With HSE06, we obtain for monoclinic Cu2SiS3 in Cc a calculated largest E_g near the Fermi energy of 2.518 eV and a calculated HOMO-LUMO gap of 2.518 eV. When it is measured, the band gap is 2.56 eV (powder).